First-principles data

With evGW0@r2SCAN, we obtain for MgHg2Te3 [Imm2] (at 4 GPa) a calculated smallest direct gap of 1.444 eV.

With LDA, we obtain for Mg4Rh3Ni [R-3m] a formation energy of -0.37 eV/atom.

Calculations on SrCaI2Br2 [P-1] with SevenNet-0 (machine-learned potential) yield a formation energy of -1.99 eV/atom.

Calculations on V3C2Si [P63/mmc] with PBEsol yield a formation energy of -0.60 eV/atom.

With HSE06, we obtain for TaV2SiC4 [P3m1] (biaxially strained by +2% in the (10-10) plane) a density of states within about 0.2 eV of the Fermi level of 0.426 states/eV per atom, an energy relative to the unstrained cell of 11.35 meV/atom and a mean in-plane stress, positive in tension of 7.672 GPa.

In experiments on unstrained ZrGeO4 (I41/amd), a = 6.694, c = 6.265 Å (powder, X-ray diffraction). Calculations on ZrGeO4 [I41/amd] (biaxially strained by -1% in the (001) plane) with r²SCAN yield a lattice constant a of 6.645 Å, a lattice constant c of 6.319 Å, a density of 5.424 g/cm³, a mean distance to the nearest neighbour of 1.800 Å, a shortest distance from Ge to its first shell of neighbours of 1.739 Å and a longest distance from Ge to its first shell of neighbours of 1.739 Å.

With HSEsol, we obtain for Mg2Hf5Zr3Zn2 [Imm2] a density of states within about 0.4 eV of the Fermi level of 0.560 states/eV per atom.

With PBEsol, we obtain for Sr2HfS4 [Pbam] a hole mass (harmonic mean over directions) of 0.561 m_e, a shear modulus (Hill average) of 31.24 GPa, a Young's modulus (Hill average) of 79.31 GPa, a Poisson's ratio (Hill average) of 0.269 and a longitudinal speed of sound in a polycrystal of 4.564 km/s.

In the lab, unstrained MoP (P-6m2) shows a band gap of 0 eV (a metal, no gap). Calculations on MoP [P-6m2] (+0.75% shear strain between [11-20] and [1-100]) with HSE06 yield a calculated band gap of 0.00 eV.

Calculations on BSF [P21/m] with AFQMC yield a cohesive energy of 4.814 eV/atom.

With LDA, we obtain for Al4SeS3 [Cm] (remark: doubtful) a mean electron effective mass of 0.41 m_e.

With r²SCAN, we obtain for chi-WCo3 (uniaxial strain ε = -2% along [0001]) a density of states within about 0.2 eV of the Fermi level of 0.623 states/eV per atom, a spin polarisation near the Fermi level of 14.45 %, a largest spin moment on one atom of 0.585 μB, an energy relative to the unstrained cell of 5.480 meV/atom and a uniaxial stress, positive in tension of -7.175 GPa.